1. barium tin tetrafluoride (P4/nmm): PBE+D3 average electron effective mass 0.66 m₀
2. yttrium orthoniobate(001) (P2/c), 7.9 Å thick layer: MACE-MPA-0 (machine-learned potential) E_surf 0.82 J/m^2
3. La2SSe2(11-20) (P-6m2), 7.0 Å thick layer: r²SCAN calculated bandgap energy 1.09 eV
4. Si8C5Ge3 (P-4), B substituting for C (site 4 of 4), substitution level 1/10: TPSS (remark: doubtful: it includes the strain energy of another functional's geometry) ΔE_sub 0.26 eV
5. Zn2GaAl3O8 (Cm), neutral vacancy on the Al sublattice (site 2 of 3), 28-atom cell, chemical potentials of the pure elements: vdW-DF2 (remark: doubtful: it includes the strain energy of another functional's geometry) ΔEf 10.88 eV
6. ordered InAs0.5P0.5 (P3m1): r²SCAN unit-cell parameter a 4.237 Å, unit-cell parameter c 6.966 Å
7. thortveitite-type indium pyrosilicate(110), 10.3 Å thick layer: HSE06@PBE calculated bandgap energy 4.37 eV
8. YSc2AlN4 (C2/m), Zr substituting for Sc, 25% Zr-doped, biaxial ε∥ = +1% in (100) (parent hex. {0001}): rev-vdW-DF2 calculated widest band gap in the vicinity of the Fermi level 0.320 eV, calculated E_gap (HOMO-LUMO) 0.000 eV
9. zinc monoselenide, (110) surface slab, thickness of about 8 Å, with substitution of the outermost Se by O: PBE0@PBE calculated Eg (direct) 2.208 eV
10. Cs2HgS2 (P21/c), Al substituting for Hg, substitution level 1/6: GGA-PBEsol unit-cell parameter a 4.516 Å, unit cell dimension b 10.14 Å, unit-cell parameter c 7.896 Å, average nearest-neighbor distance at the 2-coordinate dopant site 2.157 Å, change in average atomic volume 0.009 %
11. KNaSbNbO6 (F-43m): GGA-PBE average high-frequency dielectric constant 4.751, long-wavelength refractive index n∞ averaged over polarisation directions 2.180, refractive index difference ne − no 0.000
12. rock-salt CsBr (Fm-3m), (001) surface, 10.8 Å film: r²SCAN (remark: doubtful: it includes the strain energy of another functional's geometry) E_surf 0.09 J/m^2
13. HfZrTiN3 (Imm2), (010) surface, 4.4 Å film: r²SCAN (remark: doubtful: it includes the strain energy of another functional's geometry) E_surf 1.53 J/m^2
14. orthorhombic plumbous oxide, Sb substituting for Pb, substitution level 1/16: r²SCAN (remark: doubtful: it includes the strain energy of another functional's geometry) ΔE_sub 1.05 eV
15. Bi2Sb2SeTe5 (P2/m), two-dimensional structure, 1L nanosheet: PBE+D3(BJ) enthalpy of formation -0.12 eV per atom
16. ordered Ba0.5Sr0.5Cl2(101) (P4/mmm), 12.3 Å thick layer: r²SCAN electron affinity (EA) 1.61 eV
17. Co3Fe(111) (Pm-3m), 6.0 Å thick layer: GGA-PBEsol avg. NN distance rNN 2.442 Å, slab thickness d between the centres of the outermost atoms 3.971 Å, closest atom–atom distance 2.441 Å
18. ordered Ga0.2Al0.8Sb(100) (Imm2), 4.3 Å thick layer: GGA-PBEsol E_surf 0.53 J/m^2
19. TiMoSi2 (P21/m): LDA unit-cell parameter a 4.807 Å, unit cell dimension b 3.958 Å, unit-cell parameter c 5.872 Å, ρ_calc 5.947 g/cm^3, avg. NN distance rNN 2.492 Å, cell angle beta (conventional cell) 91.24 degrees
20. NbCoPb(110) (F-43m), 8.5 Å thick layer: LDA workfunction 4.49 eV
21. hexagonal molybdenum(IV) telluride: r²SCAN calculated Eg (direct) 1.079 eV [experimental value: smallest direct gap 1.06 eV (spectroscopic ellipsometry)]
22. LaAgAl3 (I4mm), Sn substituting for Al (5-fold site), substitution level 1/27: r²SCAN unit-cell parameter a 4.377 Å, unit-cell parameter c 11.09 Å, average nearest-neighbor distance at the 5-coordinate dopant site 2.794 Å, change in average atomic volume 0.809 %
23. TaTiCN (P4/mmm), neutral vacancy on the Ta sublattice, simulation box of 32 atoms: AM05 mean density of states in a window of roughly ±0.4 eV centred on EF 0.341 states/eV per atom
24. BiSb3Se2Te4 (Cm): MACE-MPA-0 (machine-learned potential) lowest q = 0 optical phonon frequency ν_opt (minus sign if imaginary) 38.58 cm^-1